Calculated properties

## AmO2 (Fm-3m), +0.75% biaxial strain in the (001) plane
PBEsol results
remark: without LO-TO splitting
highest Γ-point phonon frequency: 442 1/cm

## ordered Pb2CdSe2.5Te0.5 (P-3m1)
PET-OMat-S (machine-learned potential) results
mean atomic volume: 29 Å³/atom

## Mg5Zn2Se3Te4 (R3m)
LDA results
remark: doubtful: it includes the strain energy of another functional's geometry
ΔH_f: -0.8 eV per atom

## Cs2Na2HfSe4 (C222)
MS2 results
remark: doubtful: it includes the strain energy of another functional's geometry
ΔH_f: -1.3 eV per atom

## Sr2HfNbSe6 (P4/mmm)
PBEsol results
mean atomic volume: 26 Å³/atom

## ordered Ba0.8Ca0.2Te (R-3m)
vdW-DF results
calculated direct gap E_g,dir: 2.550 eV

## Ta2Mn3Al (P4/mmm), (110) plane strained biaxially by -2.4%
r2SCAN results
calculated band gap: 0.0 eV

## TaVCo3Cu (R3m)
r2SCAN results
remark: doubtful: the cells may be in different spin or electronic states, so their differences needn't come from the stated change
mean atomic volume: 12 Å³/atom

## B2PN (Amm2)
HSE06 results
calculated direct gap E_g,dir: 1.897 eV
optical transition energy (median): 4.826 eV

## GaSe2 (P1), +2.4% [100] uniaxial strain
PBEsol results
calculated band gap: 0.7 eV

## Li5NBr2 (Immm)
r2SCAN results
remark: doubtful
m_h* (harmonic average over directions): 4.759 m_e

## Ni8Ga (I4/mmm)
PBEsol results
magnetic moment: 0.3 Bohr magnetons per atom

## MgCu2Zn6 (C2/m), lattice parameters set to MgAu2Zn6 values
r2SCAN results
density of states N(E) averaged over approximately E_F ± 0.2 eV: 0.291 states/eV per atom

## In4SnC2Se (P-6m2)
LDA results
density of states N(E) averaged over approximately E_F ± 0.2 eV: 0.277 states/eV per atom

## PdNiSn4 (P4/mmm), +0.75% uniaxial strain along [001]
r2SCAN results
density of states N(E) averaged over approximately E_F ± 0.2 eV: 0.386 states/eV per atom
strain-induced change in total energy: 0.309 meV/atom
σ_uniaxial (tensile > 0): 0.758 GPa

## InAlPBi (P3m1)
PBEsol results
K_0: 52 GPa

## TaFe (Pm-3m), noncoplanar tetrahedral spin state
LDA results
magnetic moment: 0.0 Bohr magnetons per atom

## KGaGeO4 (I-4)
RPA@r2SCAN results
remark: doubtful: it includes the strain energy of another functional's geometry
ΔH_f: -2.0 eV per atom

## YZrSbO6 (P-31m)
r2SCAN results
ΔH_f: -3.0 eV per atom

## FeCo7 (Cmmm)
PBEsol+DMFT results
largest lasting magnetic moment of any d shell in the paramagnetic regime: 1.922 μB
highest instantaneous on-site magnetic moment of the d electrons: 2.444 μB

## SrY2Cl8 (P4/mmm)
PBEsol results
m_h* (harmonic average over directions): 1.107 m_e

## InSb (indium monoantimonide) (P6_3/mmc)
AM05 results
density of states N(E) averaged over approximately E_F ± 0.2 eV: 0.526 states/eV per atom
average Fermi velocity: 7.821 10⁵ m/s

## beta-elemental tin, +1.2% [001] uniaxial strain
PBEsol results
mean atomic volume: 27 Å³/atom
experiment: unstrained Sn (I41/amd): volume 27.05 Å³/atom (diffraction)

## Cd2Ga2O5 (R3m), +1.8% shear strain between [0001] and [11-20]
PET-OMat-S (machine-learned potential) results
strain-induced change in total energy: 0.383 meV/atom
τ: 0.492 GPa

## TaAu5 (Cmmm)
r2SCAN results
K_0: 167 GPa

## RuGe4 (P3121)
optB88-vdW results
remark: doubtful: it includes the strain energy of another functional's geometry
ΔH_f: 0.0 eV per atom

## C6H4N2O4 (P2_1/c)
r2SCAN+D3(BJ) results
remark: doubtful
m_h* (harmonic average over directions): 4.851 m_e

## Sr2SnO2S2 (C2/m)
PBEsol results
θ_D^el: 314.1 K

## Ta3MgN (Cmcm)
PBEsol results
θ_D^el: 376.4 K

## ordered Cd0.8Zn0.2S0.2Te0.8 (Cm)
r2SCAN results
m_h* (harmonic average over directions): 0.230 m_e

## V2Se3 (R-3c)
SCAN results
remark: doubtful: it includes the strain energy of another functional's geometry
ΔH_f: -0.7 eV per atom

## C4H8N2O2Se (P-1)
HISS results
remark: doubtful
m_e*: 2.95 m_e